formula	symmetry	case	theory	remark	result	observed
CaCu2AlS4	I-42m	Cd substituting for Al, 1 in 4	r²SCAN	-	lattice parameter a 6.349 Å; c 7.541 Å; mean distance between the dopant and its 4 nearest neighbours 2.483 Å; change in average atomic volume 1.122 %	-
Y<sub>3</sub>Sc<sub>4</sub>N<sub>7</sub>	R-3m	-	r²SCAN	-	lattice parameter a 3.306 Å; c 56.66 Å	-
Li2MgCdBi2	P-4m2	Ag substituting for Mg, 1 in 4	r²SCAN	-	lattice parameter a 4.809 Å; c 6.803 Å; mean distance between the dopant and its 4 nearest neighbours 2.921 Å; change in average atomic volume -0.651 %	-
LaYSb	P4/nmm	-	r²SCAN	-	lattice parameter a 4.618 Å; c 8.846 Å; mass per unit volume 6.155 g/cc; mean distance to the closest neighbouring atom 3.303 Å; average distance between Sb and its 9 nearest neighbours 3.329 Å	-
K2AuAsS4	P21/m	-	r²SCAN	-	lattice parameter a 6.610 Å; b-axis lattice constant 6.934 Å; c 9.566 Å	-
EuHgPb	P6<sub>3</sub>mc	-	GGA-PBEsol	-	lattice parameter a 4.976 Å; c 7.777 Å; mass per unit volume 11.15 g/cc; mean distance to the closest neighbouring atom 3.053 Å; minimum nearest-neighbour distance 2.962 Å	-
zinc-blende CdSe	-	-	GGA-PBEsol	-	lattice parameter a 6.090 Å; mass per unit volume 5.627 g/cc; mean distance to the closest neighbouring atom 2.637 Å; average distance between Se and its 4 nearest neighbours 2.637 Å	a = 6.04 Å (zincblende, 298 K), density 5.66 g/cm³ (zinc blende)
Zn<sub>4</sub>SSe<sub>3</sub>	Amm2	Te substitutional on S, with 16.7% tellurium	HSE	-	lattice parameter a 4.002 Å; b-axis lattice constant 8.006 Å; c 11.32 Å; mean distance between the dopant and its 4 nearest neighbours 2.616 Å; change in average atomic volume 1.548 %	-
FePbO<sub>3</sub>	R-3	-	r²SCAN+rVV10	-	lattice parameter a 4.958 Å; c 20.16 Å; mass per unit volume 7.221 g/cc; mean distance to the closest neighbouring atom 1.937 Å; average layer spacing d<sub>avg</sub> 6.721 Å	-
Ni<sub>4</sub>CuIn	F-43m	Zn substitutional on Ni, 1 in every 16 substituted	r²SCAN	not the ground state; doubtful	lattice parameter a 6.690 Å; mean distance between the dopant and its 6 nearest neighbours 2.362 Å; change in average atomic volume 1.211 %	-
NbW	P4/nmm	-	r²SCAN	-	lattice parameter a 3.214 Å; c 6.507 Å; mass per unit volume 13.67 g/cc; mean distance to the closest neighbouring atom 2.774 Å; minimum nearest-neighbour distance 2.748 Å	-
RhPt<sub>2</sub>Zn<sub>4</sub>	I4/mmm	Al substitutional on Zn, with 12.5% aluminum	r²SCAN	-	lattice parameter a 5.775 Å; c 6.399 Å; mean distance between the dopant and its 12 nearest neighbours 2.779 Å; change in average atomic volume 0.104 %	-
Heusler Co2MnGa	Fm-3m	Cr substituting for Mn, 1 in 8	r²SCAN	-	lattice parameter a 5.680 Å; mean distance between the dopant and its 8 nearest neighbours 2.445 Å; change in average atomic volume 0.010 %	-
Ba3Au8Sn3	P-1	Al substituting for Sn (5-fold site), 1 in 6	r²SCAN	-	lattice parameter a 4.675 Å; b-axis lattice constant 9.115 Å; c 9.534 Å; mean distance between the dopant and its 5 nearest neighbours 2.632 Å; change in average atomic volume -1.003 %	-
Ta<sub>2</sub>Nb<sub>2</sub>CN<sub>3</sub>	P-3m1	-	r²SCAN	-	lattice parameter a 3.113 Å; c 10.52 Å	-
NbRh<sub>3</sub>	Pm-3m	Sn substitutional on Nb, with 11.1% tin	r²SCAN	-	lattice parameter a 3.873 Å; mean distance between the dopant and its 12 nearest neighbours 2.779 Å; change in average atomic volume 0.507 %	-
Al5N4As	Cm	In substituting for Al (next to 4 N), 1 in 15	r²SCAN	-	lattice parameter a 5.623 Å; b-axis lattice constant 16.79 Å; c 3.240 Å; mean distance between the dopant and its 4 nearest neighbours 2.153 Å; change in average atomic volume 3.200 %	-
Ti8CO4	P-4m2	H substituting for O (site 2 of 3), 1 in 8	r²SCAN	-	lattice parameter a 4.207 Å; c 8.472 Å; mean distance between the dopant and its 6 nearest neighbours 2.054 Å; change in average atomic volume 0.084 %	-
Ta<sub>2</sub>Si	I4/mcm	Sn substitutional on Si, 1 in every 8 substituted	r²SCAN	-	lattice parameter a 6.212 Å; c 5.109 Å; mean distance between the dopant and its 10 nearest neighbours 2.723 Å; change in average atomic volume 2.616 %	-
BaFe<sub>2</sub>F<sub>8</sub>	C2	O substitutional on F (site 2 of 4), 1 in every 24 substituted	HSE	-	lattice parameter a 13.86 Å; b-axis lattice constant 4.702 Å; c 4.784 Å; average distance from the dopant site to its nearest neighbor 1.607 Å; change in average atomic volume -0.633 %	-
GaS	R-3m	Pd substitutional on S, 1 in every 14 substituted	HSE06+D3	-	lattice parameter a 3.576 Å; c 23.02 Å; mean distance between the dopant and its 3 nearest neighbours 2.450 Å; change in average atomic volume -3.409 %	-
WMoC	P-3m1	-	r²SCAN	-	lattice parameter a 3.051 Å; c 9.305 Å	-
K<sub>2</sub>Mo<sub>3</sub>As<sub>3</sub>	P-6m2	Ge substitutional on As (site 1 of 2), 1 in every 12 substituted	r²SCAN	-	lattice parameter a 10.19 Å; c 4.442 Å; mean distance between the dopant and its 4 nearest neighbours 2.621 Å; change in average atomic volume 0.330 %	-
Na<sub>4</sub>LiI<sub>5</sub>	R-3m	-	HSE	-	lattice parameter a 4.509 Å; c 55.63 Å	-
SnAsTe<sub>3</sub>	-	Pb substitutional on As in a sheet, 1 in every 7 substituted	r²SCAN	doubtful: the cells may differ in a second way, such as a distortion that only some of them made, so their differences needn't come from the stated change	lattice parameter a 4.193 Å; z<sub>max</sub> − z<sub>min</sub> of the atomic positions 7.260 Å; mean distance between the dopant and its 6 nearest neighbours 3.230 Å; relative variation of the area per atom 2.958 %	-
SrLaAg<sub>10</sub>	Pmmm	-	r²SCAN	-	lattice parameter a 4.624 Å; b-axis lattice constant 5.669 Å; c 9.806 Å	-
CaZn	Cmcm	-	r²SCAN	-	lattice parameter a 4.205 Å; b-axis lattice constant 11.17 Å; c 4.451 Å	a = 4.202, b = 11.61, c = 4.442 Å (quoted from ICSD entry 58944, on the paper's own axes)
TiHfS<sub>4</sub>	C2/m	-	r²SCAN+D3(BJ)	-	lattice parameter a 13.07 Å; b-axis lattice constant 3.519 Å; c 6.092 Å; mass per unit volume 4.754 g/cc; mean distance to the closest neighbouring atom 2.451 Å; average distance between Hf and its 6 nearest neighbours 2.514 Å	-
GeSi<sub>2</sub>N<sub>4</sub>	P2<sub>1</sub>/m	-	r²SCAN	-	lattice parameter a 7.727 Å; b-axis lattice constant 2.960 Å; c 7.762 Å	-
In3S4	P-1	-	r²SCAN	-	lattice parameter a 3.841 Å; b-axis lattice constant 6.546 Å; c 7.274 Å	-
AcIrH<sub>6</sub>	R-3m	Lu substitutional on Ac, 1 in every 4 substituted	GGA-PBEsol	doubtful: a label or description may not fit the structure that was computed	lattice parameter a 4.686 Å; c 11.84 Å	-
Al2O3	Pbcn	Mo substituting for Al, 6.25% Mo	HSE	-	lattice parameter a 7.051 Å; b-axis lattice constant 4.837 Å; c 4.969 Å; mean distance between the dopant and its 6 nearest neighbours 2.069 Å; change in average atomic volume 2.413 %	-